First-principles data

1. Y₆WO₁₂ [R3̄]: r2SCAN unit-cell edge length a 9.762 Å, lattice parameter c 9.324 Å, mass per unit volume 5.886 g cm⁻³, average nearest-neighbor distance 2.093 Å, shortest O nearest-neighbour distance 1.936 Å, distance from O to its farthest first-shell neighbor 2.288 Å [expt.: a = 9.755, c = 9.313 Å (powder X-ray diffraction); Y6WO12 (Fm-3m): density 6000 kg/m³, or 6 g/cm³]
2. Ti₄Ni₄In₂BiSb [I4̄], -1.5% (001) biaxial strain: HSE06 unit-cell edge length a 5.824 Å, lattice parameter c 11.99 Å, mass per unit volume 8.056 g cm⁻³, average nearest-neighbor distance 2.521 Å, shortest Ti nearest-neighbour distance 2.492 Å, distance from Ti to its farthest first-shell neighbor 3.072 Å